DFT results

According to LAK, tetragonal Pt4 W1 [#87] has a cell volume per atom of 15.8 Å³ per atom.

At the r2SCAN-L level, hexagonal Ge2 Mg3 Pt1 Si3 [#189] shows a cell volume per atom of 17.2 Å³ per atom.

At the MACE-MPA-0 (machine-learned potential) level, monoclinic Pt5 Ta1 [#12] (-1.5% biaxial strain parallel to (001)) shows a cell volume per atom of 15.6 Å³ per atom.

According to PET-OMAD-S (machine-learned potential), ZnGeO3 [R32] has a cell volume per atom of 9.8 Å³ per atom.

At the r²SCAN level, monoclinic Hg2 Mg3 O5 [#12] shows a cell volume per atom of 11.5 Å³ per atom.

According to r2SCAN+D3(BJ), monoclinic Al1 Ga3 O8 Ti1 [#8] (pressurized to 10 GPa) has a cell volume per atom of 10.1 Å³ per atom.

According to rSCAN, GaAl2P2As [P3m1] (+2% uniaxial strain along [11-20]) has a cell volume per atom of 21.5 Å³ per atom.

According to HSE03, hexagonal MoP (+3% biaxial strain parallel to (11-20)) has a cell volume per atom of 14.7 Å³ per atom. When unstrained MoP (P-6m2) is measured, the volume is 14.35 Å³/atom (diffraction).

At the r²SCAN level, trigonal C4 Ge7 Sn1 [#156] shows a cell volume per atom of 16.0 Å³ per atom.

According to MACE-MPA-0 (machine-learned potential), orthorhombic Ir1 La1 Pt1 [#74] has a cell volume per atom of 19.8 Å³ per atom.

According to r²SCAN, monoclinic Li1 O6 Sc2 Ta1 [#14] has a cell volume per atom of 11.0 Å³ per atom.

At the GGA-PBEsol level, tetragonal Mg2 Os2 P1 [#127] shows a cell volume per atom of 16.0 Å³ per atom.